Computed values

r2SCAN predicts that LaKO2 (P63/mmc) has a volume of 22 Å³ per atom. As measured, LaKO2 (R-3m) has a volume of 18.49 Å³/atom (diffraction).
PBE predicts that TlInClBr (P4mm) (uniaxial [001] strain of +1%) has a volume of 32 Å³ per atom.
r2SCAN gives zinc-blende AlAs a volume of 23 Å³ per atom. Experiment gives it a volume of 22.67 Å³/atom (diffraction).
GFN1-xTB (tight binding) gives W6CdSnSe6 (P-6) a volume of 19 Å³ per atom.
PBEsol gives NbAg (Cmmm) a volume of 17 Å³ per atom.
PBEsol predicts that 21R-SiC (uniaxial [0001] strain of +4.5%) has a volume of 11 Å³ per atom. When unstrained SiC (P3m1) is measured, the volume is 10.33 Å³/atom (diffraction).
r2SCAN gives cubic perovskite CaVO3 (remark: doubtful) a volume of 11 Å³ per atom.
rev-vdW-DF2 predicts that HBr (I4mm) has a volume of 23 Å³ per atom. Measurements on HBr (Cmc21) find a volume of 23.36 Å³/atom (diffraction).
PET-MAD-S 1.6 (machine-learned potential) predicts that Cu2AuBi (F-43m) has a volume of 18 Å³ per atom.
MACE-MPA-0 (machine-learned potential) predicts that MgCdZn8Se10 (P3m1) has a volume of 25 Å³ per atom.
LDA predicts that C (R-3m) ((0001)-plane biaxial strain: +1.6%) has a volume of 9 Å³ per atom. In experiments on unstrained C (Fd-3m), the volume is 5.67 Å³/atom (diffraction).
PBEsol predicts that D019 Ti3Ga (P63/mmc) has a volume of 16 Å³ per atom. In the lab, Ti3Ga (P63/mmc) shows a volume of 16.54 Å³/atom (diffraction).
LDA predicts that α-quartz SiO2 (P3221) ((0001)-plane biaxial strain: -0.5%) has a volume of 12 Å³ per atom. Measurements on unstrained SiO2 (P3121) find a volume of 12.62 Å³/atom (diffraction).
Tersoff (force field) gives Ge9Si (R3m) a volume of 22 Å³ per atom.
rev-vdW-DF2 predicts that Mn2Ge2Se3Te (Pm) (uniaxial [100] strain of -1.6%) has a volume of 22 Å³ per atom.
PBEsol predicts that La2FeAlO6 (R-3) ((0001)-plane biaxial strain: +1.6%) (remark: doubtful: the cells may be in different spin or electronic states, so their differences needn't come from the stated change) has a volume of 11 Å³ per atom.
LDA predicts that PbMgSeTe (P3m1) has a volume of 33 Å³ per atom.
r2SCAN+SOC gives Hg2ZnTe3 (C2) (uniaxial [100] strain of +1%) a volume of 31 Å³ per atom.
PBE+D3 predicts that CdI2-type SiS2 has a volume of 18 Å³ per atom. In the lab, SiS2 (I-42d) shows a volume of 21.34 Å³/atom (diffraction).
PBE predicts that InGaZnO4 (R3m) ((0001)-plane biaxial strain: -0.8%) has a volume of 12 Å³ per atom.
PBEsol gives GeSn5N8 (F-43m) (uniaxial [001] strain of -3%) a volume of 13 Å³ per atom.
PET-OMat-S (machine-learned potential) gives CrFePt2 (Pmmm) a volume of 13 Å³ per atom.
PBEsol predicts that GdFeInO4 (I4mm) has a volume of 12 Å³ per atom.
LDA predicts that Bi2Ru2O7 (Fd-3m) ((001)-plane biaxial strain: +1%) has a volume of 12 Å³ per atom.